First-principles data

* NaLiP2Se4 (Cm): HSE06@PBE computed band gap 0.45 eV
* Fe3K2O6Rb3 (I-42d, tetragonal): PBE+U largest spin moment on one atom 4.120 μB
* Br8Ca3Sn (P3m1, trigonal): HSE06@PBE computed smallest direct gap 3.291 eV
* KBiHf2O6 (Pmm2), -1.5% uniaxial strain along [100]: DFT (PBEsol) longest distance from O to its first shell of neighbours 2.688 Å, mean transverse strain 0.364 %
* ordered Mg0.5Zn0.5O (Pmc21, orthorhombic): DFT (PBEsol) (remark: doubtful) hole mass (harmonic mean over directions) 0.974 m_e
* FeNi2 (I4/mmm), +1.6% biaxial strain in the (001) plane: DFT (PBEsol) strain normal to the (001) plane -1.758 %
* Ge3O2S2Ti3 (C2, monoclinic): DFT-LDA computed band gap 0.00 eV
* SiC (silicon carbide) (Imm2, orthorhombic), (001)-plane biaxial strain: -4.5%: Tersoff (force field) (remark: doubtful: it relaxed to a cell whose proportions differ from the given one's by over 8%) energy relative to the unstrained cell 246.1 meV/atom, mean in-plane stress, positive in tension -84.82 GPa
* bilayer Ruddlesden-Popper Mo2O7Sr3, (001)-plane biaxial strain: +1%: DFT (PBE) strain normal to the (001) plane -0.754 %
* AlN4Sc2Y (P4/mmm, tetragonal): DFT (PBE) (remark: doubtful: the gap is so narrow that the bands may be inverted) electron effective mass 0.20 electron masses
* ordered Si0.3Ge0.7 (R3m, rhombohedral): PET-OMAD-S (machine-learned potential) bulk modulus 71 GPa
* alpha-lithium metaborate, pressure: 6 GPa: DFT (PBEsol) static dielectric constant 6.3
* Ni2Pd (P-3m1, trigonal): PET-OMat-S (machine-learned potential) bulk modulus 187 GPa
* AuHfPd4Zn2 (R-3m, rhombohedral): DFT (PBEsol) density of states within about 0.2 eV of the Fermi level 0.502 states/eV per atom
* ordered W0.5Mo0.5S2, ultrathin sheet, in-plane strain: +1.5%, biaxial: LDA+SOC computed smallest direct gap 1.486 eV
* K4P2Zn (R-3m, rhombohedral), (0001)-plane biaxial strain: +1%: r2SCAN meta-GGA (remark: without LO-TO splitting) highest zone-center phonon 418 cm⁻¹; vs lab value: unstrained K4P2Zn (R-3m): highest zone-centre phonon = 415 cm⁻¹ (powder, far-infrared absorption)
* 3R-tungsten disulfide, pressure: 1 GPa: GW (G0W0 from PBEsol) computed band gap 1.20 eV; vs lab value: WS2 (3R, R3m) at ambient pressure: optical gap = 2.07 eV
* AsBrV (Cmmm, orthorhombic), pressure: 1 GPa: r2SCAN meta-GGA computed band gap 0.00 eV
* LuScO3 (P3m1): DFT-LDA (remark: without LO-TO splitting) highest zone-center phonon 566 cm⁻¹
* PdPt2 (P-3m1, trigonal): DFT (PBEsol) volume 14.8 Å³ per atom
* Al2GaInSb4 (P1, triclinic), Cm-ordered, unlike-pair fraction 46%: DFT (PBEsol) lattice constant a 4.409 Å, lattice constant b 7.626 Å, lattice constant c 7.657 Å, density 4.961 g/cm³, mean distance to the nearest neighbour 2.672 Å
* IrRu (P-6m2, hexagonal), (0001)-plane biaxial strain: -3.6%: DFT (PBE) lowest optical phonon at the zone centre (negative if imaginary) 155.9 cm⁻¹
* Li2NbO6Sb (R-3, rhombohedral): SevenNet-l3i5 (machine-learned potential) (remark: without LO-TO splitting) highest zone-center phonon 809 cm⁻¹
* cubic Ag2O (Pn-3m): DFT-LDA lowest optical phonon at the zone centre (negative if imaginary) 41.10 cm⁻¹
* antiperovskite AlNTi3: PBEsol+U (remark: without LO-TO splitting) highest zone-center phonon 630 cm⁻¹
* baddeleyite-type NOTa, (010)-plane biaxial strain: -0.8%: DFT (PBE) computed smallest direct gap 1.967 eV; vs lab value: unstrained NOTa (P21/c): smallest direct gap = 2.67 eV (powder, optical)
* rutile magnesium fluoride, +3% biaxial strain in (001), no Poisson relaxation: DFT-LDA computed band gap 6.69 eV; vs lab value: unstrained MgF2 (P42/mnm): band gap = 12.4 eV (reflectance)
* ZrSSe, sheet, +2% biaxial strain in its plane: DFT (PBE) energy relative to the unstrained cell 8.488 meV/atom, mean in-plane stress, positive in tension 1.603 N/m
* ordered Sc0.5In0.5N (P4/mmm, tetragonal): r2SCANh computed smallest direct gap 1.955 eV
* NaO5V2 (Pmmn, orthorhombic), starting structure Pmn2_1: r2SCAN+rVV10 magnetic moment 0.12 μB per atom
* NaHS (sodium hydrosulfide) (P21/m, monoclinic): DFT (PBEsol) formation energy -0.71 eV per atom; vs lab value: NaHS (R-3m): formation enthalpy = -237.23 kJ/mol (298 K)
* Hf2S3Se3Ti (P3m1, trigonal), (0001)-plane biaxial strain: +2.4%: PBE+D3(BJ) strain normal to the (0001) plane -1.048 %